Computed values

[r²SCAN+U+rVV10] BaNi2As2O8 (R-3): volume = 12.6 Å³/atom; vs experimental value: volume 12.82 Å³/atom (diffraction)